First-principles data

HSE run on ordered In₀.₅Al₀.₅Br₃ (R3) finished: calculated band gap = 4.1 eV
HSE run on Ba2ZnSe3 (Pnma) finished: calculated band gap = 2.6 eV
HSE run on InGa7O12 (P-1) finished: calculated band gap = 3.9 eV
HSE run on Mg₄Al₆O₁₂S (I4̄3m) finished: calculated band gap = 5.5 eV
r2SCAN0 run on Ca₇SnTe₈F₄₈ (R3m) finished: calculated band gap = 5.8 eV
r2SCAN+D4 run on Cd(NH₃)F₂·H₂O (Cm) finished: calculated band gap = 4.2 eV
r2SCAN+U+rVV10 run on CrRhCl₆ (R3) finished: calculated band gap = 2.1 eV
HSE run on BaLaH₃O (P4/nmm) finished: calculated band gap = 2.3 eV
HSEsol run on SiAs₂O₅ (Cmc2₁) finished: calculated band gap = 5.2 eV
r²SCAN run on Y2AlCr2F15 (Pba2) finished: calculated band gap = 2.9 eV
r²SCAN run on Sr2Th3Ge3C (P63/mcm) finished: calculated band gap = 0.0 eV
HSE run on ordered In₀.₈Al₀.₂As (R3m) finished: calculated band gap = 0.8 eV
HSE run on B₂O₃ (boron oxide) (Cmcm) finished: calculated band gap = 7.3 eV [measured: B2O3 (amorphous): optical gap = 7.2 eV (UV absorption edge)]
r²SCAN run on FePt₂ (I4/mmm) finished: calculated band gap = 0.0 eV
r2SCANh run on Ag₁₆HfTa₁₄MoO₄₈ (R3) finished: calculated band gap = 2.7 eV
HSE run on TaTe₂ (tantalum ditelluride) (I4/mmm) finished: calculated band gap = 0.0 eV [measured: TaTe2 (C2/m): band gap = 0 eV (metallic, no gap)]
HSE run on Y₂Te₃ (yttrium(III) telluride) (C2/m) finished: calculated band gap = 1.3 eV
HSE run on P₄O₆ (phosphorus trioxide) (P2₁/m) finished: calculated band gap = 4.7 eV
G0W0 with spin-orbit coupling run on zircon-type lutetium orthovanadate (I4₁/amd) finished: calculated band gap = 5.1 eV [measured: band gap = 3.76 eV (optical absorption)]
HSE run on Ce₃N₄ (I4̄3d) finished: calculated band gap = 2.4 eV
HSE run on Pr₅As₂O₁₀Cl (C2/m) (remark: 4f levels left out) finished: calculated band gap = 4.4 eV
HSE run on SnC₂O₄ (tin(II) oxalate) (C2/c) finished: calculated band gap = 3.8 eV
HSE run on KGa2TiSbO8 (P42/m) finished: calculated band gap = 4.0 eV
HSE run on La₃Ge₂Si (Cmcm) finished: calculated band gap = 0.0 eV
HSE run on Ce₂HfO₅ (Pnma) finished: calculated band gap = 3.1 eV
GGA-PBEsol run on BaPdZn (P63/mmc) finished: calculated band gap = 0.0 eV
HSE run on CsDyMgSe₃ (Cmcm) (remark: 4f levels left out) finished: calculated band gap = 3.3 eV
HSE run on double perovskite strontium nickel tungstate (I4/m) finished: calculated band gap = 4.3 eV [measured: band gap = 3.17 eV (powder, diffuse reflectance)]
HSE run on Na₃Sr₂Ca₂In₃O₁₀ (C2/m) finished: calculated band gap = 4.1 eV
an optimally tuned hybrid with spin-orbit coupling run on Ti3GeO8 (P-4m2) finished: calculated band gap = 4.0 eV
HSE run on SrIn₁₄TcO₂₄ (P1̄) finished: calculated band gap = 2.2 eV
HSE run on MgAl₂O₄ (magnesium aluminate) (R3m) finished: calculated band gap = 5.3 eV